Relaxed structures from a DFT study of 3C-SiC (F-43m) with V on 3.12% of the C sites (1.5×10²¹ cm⁻³); periodic array of neutral dopants, at the undoped r2SCAN lattice

They can include metastable forms, forms that only their symmetry keeps from distorting, and reference structures, such as a clean host or a free molecule. Many lattices were held, and may come from another functional.

A doped cell (31 C, 32 Si and 1 V atoms, net moment 3 μB), relaxed in r2SCAN on the undoped crystal's lattice:
64
Lattice="8.7134 0 0 0 8.7134 0 0 0 8.7134" pbc="T T T"
Si 4.347 0.004 0.004
Si 2.188 2.195 0.017
Si 4.367 4.346 0.017
Si 8.71 4.367 0.004
Si 6.518 6.525 0.017
Si 2.243 6.471 0.273
C 1.117 1.044 1.044
C 7.669 7.596 1.044
C 5.462 1.08 1.08
C 3.274 3.27 1.107
C 7.633 3.252 1.08
C 5.443 5.439 1.107
C 1.07 5.39 1.183
C 3.324 7.643 1.183
Si 0.01 2.144 2.144
Si 6.569 8.704 2.144
Si 2.188 0.017 2.195
Si 4.373 2.174 2.174
Si 2.181 4.327 2.214
Si 6.54 4.34 2.174
Si 4.386 6.532 2.214
Si 8.696 6.525 2.195
C 3.274 1.107 3.27
C 7.633 1.08 3.252
C 1.08 3.253 3.253
C 5.447 3.267 3.267
C 3.269 5.444 3.28
C 7.606 5.439 3.27
C 1.075 7.638 3.265
C 5.46 7.633 3.253
Si 4.367 0.017 4.346
Si 2.181 2.214 4.327
Si 6.54 2.174 4.34
Si 8.697 4.346 4.346
Si 6.499 6.532 4.327
Si 2.162 6.552 4.311
Si 8.71 0.004 4.367
Si 4.355 4.359 4.359
C 5.443 1.107 5.439
C 1.07 1.183 5.39
C 3.269 3.28 5.444
C 7.606 3.27 5.439
C 1.062 5.428 5.428
C 5.433 5.444 5.444
C 7.53 7.643 5.39
C 3.286 7.651 5.428
Si 6.518 0.017 6.525
Si 2.243 0.273 6.471
Si 4.386 2.214 6.532
Si 8.696 2.195 6.525
Si 6.499 4.327 6.532
Si 8.44 6.471 6.471
Si 2.162 4.311 6.552
Si 4.403 6.552 6.552
V 1.858 6.856 6.856
C 7.669 1.044 7.596
C 3.324 1.183 7.643
C 1.075 3.265 7.638
C 5.46 3.253 7.633
C 7.53 5.39 7.643
C 5.449 7.638 7.638
C 3.286 5.428 7.651
Si 0.151 8.562 8.562
Si 6.569 2.144 8.704

A doped cell (31 C, 32 Si and 1 V atoms, net moment 0.8 μB), relaxed in r2SCAN on the undoped crystal's lattice:
64
Lattice="8.7134 0 0 0 8.7134 0 0 0 8.7134" pbc="T T T"
Si 4.368 0.004 0.004
Si 2.182 2.189 0.004
Si 6.508 2.205 0.004
Si 4.383 4.33 0.004
Si 8.71 4.346 0.004
Si 6.524 6.531 0.004
Si 8.516 0.197 0.197
Si 2.376 6.338 0.197
C 1.104 1.146 1.146
C 5.445 1.095 1.095
C 3.273 3.267 1.095
C 7.619 3.268 1.095
C 1.075 5.389 1.146
C 5.446 5.44 1.095
C 3.325 7.639 1.146
C 7.567 7.61 1.146
Si 2.182 0.004 2.189
Si 6.508 0.004 2.205
Si 4.358 2.18 2.18
Si 8.709 2.205 2.205
Si 2.182 4.33 2.205
Si 6.533 4.355 2.18
Si 4.383 6.531 2.205
Si 8.71 6.531 2.189
C 3.273 1.095 3.267
C 7.619 1.095 3.268
C 1.089 3.268 3.268
C 5.446 3.268 3.268
C 3.273 5.44 3.268
C 7.619 5.44 3.267
C 1.089 7.624 3.268
C 5.446 7.624 3.268
Si 4.383 0.004 4.33
Si 8.71 0.004 4.346
Si 2.182 2.205 4.33
Si 8.709 4.33 4.33
Si 2.182 6.531 4.346
Si 6.508 6.531 4.33
Si 6.533 2.18 4.355
Si 4.358 4.355 4.355
C 1.075 1.146 5.389
C 5.446 1.095 5.44
C 3.273 3.268 5.44
C 7.619 3.267 5.44
C 1.104 5.389 5.389
C 5.445 5.44 5.44
C 3.325 7.61 5.389
C 7.567 7.639 5.389
Si 2.376 0.197 6.338
Si 8.516 6.338 6.338
Si 6.524 0.004 6.531
Si 4.383 2.205 6.531
Si 8.71 2.189 6.531
Si 2.182 4.346 6.531
Si 6.508 4.33 6.531
Si 4.368 6.531 6.531
C 3.325 1.146 7.639
C 7.567 1.146 7.61
C 1.089 3.268 7.624
C 5.446 3.268 7.624
C 3.325 5.389 7.61
C 7.567 5.389 7.639
V 1.089 7.624 7.624
C 5.446 7.624 7.624
